Calculated properties

crystal, symmetry, case, functional, remark, result, experimental value
NbSSe, #186, "two-dimensional (2D) nanosheet, N = 2 layers", PBE+D3(BJ), -, density of states within about 0.2 eV of the Fermi level 0.901 states/eV per atom, -
L10 FeNi, P4/mmm, "(110) surface, 8.7 Å film", AM05, -, work function 4.34 eV, -
Sr2GaAl2Ge, #25, "Zn on the Ga site, 1/4 substitution", PBE+D3(BJ), -, density of states within about 0.4 eV of the Fermi level 0.406 states/eV per atom, -
WMoSTe3, Imm2, -, optB88-vdW, -, formation energy -0.31 eV per atom, -
TaNb3N4, P-6m2, -, SCAN, -, density of states within about 0.4 eV of the Fermi level 0.088 states/eV per atom, -
PdNiSeTe(11-20) surface, #156, 5.9 Å thin film, PBE, -, surface energy 0.44 J/m², -
diaspore (HAlO2), -, "(010) surface, 4.3 Å thin film", PBEsol, -, electron affinity 4.61 eV, -
InGaAl2Sb4, #1, "Sn on the Al site (site 2 of 2), 1/8 substitution", r²SCAN, -, calculated widest gap near the Fermi level 0.392 eV; calculated gap between filled and empty levels 0.000 eV, -
AgBiS2 (silver bismuth sulfide), #166, -, HSE06@PBE, -, calculated band gap 1.07 eV, "AgBiS2 (alloy, Fm-3m): band gap = 0.98 eV (295 K, UV-Vis-NIR absorption)"
ZrPtSi(110) surface, #216, 8.6 Å thin film, rev-vdW-DF2, doubtful: it includes the strain energy of another functional's geometry, surface energy 2.23 J/m², -
TiNiGeSi(100) surface, #31, 7.7 Å thin film, RPBE, -, work function 4.19 eV, -
TiMo3CN3, #156, -, PET-OMAD-S (machine-learned potential), -, bulk modulus 304 GPa, -
ZnSnAs2 (zinc tin arsenide), #156, -, LDA, without LO-TO splitting, highest zone-center phonon 258 cm⁻¹, -
Cu3TaSeS3, R3m, -, PET-OMat-S (machine-learned potential), -, bulk modulus 37 GPa, -
Ge3Si3N8, #146, -, PBE, -, lattice constant a 9.439 Å; lattice constant c 5.797 Å, -
AlB2-type zirconium diboride(11-20) surface, #191, 6.3 Å thin film, PBEsol, -, density of states within about 0.2 eV of the Fermi level 0.394 states/eV per atom, -
CaBrCl (calcium bromide chloride), #10, "(110) surface, 7.1 Å thin film", PBEsol, -, ionization energy 7.04 eV, -
Hg4ZnSe5(11-20) surface, #160, 8.7 Å thin film, PBEsol, -, ionization energy 5.49 eV, -
Sn2GeSi3N8, Pm, "neutral Sn vacancy (site 2 of 2), 28-atom cell, from the pure elements", SevenNet-l3i5 (machine-learned potential), -, formation energy 7.20 eV, -
TiMoC, P3m1, -, optB86b-vdW, -, density of states within about 0.2 eV of the Fermi level 0.635 states/eV per atom; mean Fermi velocity 2.080 10⁵ m/s, -
In4AsSbP2, Amm2, -, PET-OMat-S+D3(BJ) (machine-learned potential), -, bulk modulus 53 GPa, -
V2Cl, C222, "(001) surface, 11.5 Å film", PBE, -, mean distance to the nearest neighbour 2.391 Å; distance between the film's outermost nuclei 9.562 Å; shortest distance between two atoms 2.385 Å, -
InGa3As2Sb2, #42, -, PBE, -, density 5.270 g/cm³; mean distance to the nearest neighbour 2.586 Å; lattice constant a 8.598 Å; lattice constant b 8.631 Å; lattice constant c 12.18 Å; mean distance from In to its 4 nearest neighbours 2.752 Å, -
CrVP2(010) surface, #44, 7.9 Å thin film, WC, doubtful: it includes the strain energy of another functional's geometry, surface energy 2.87 J/m², -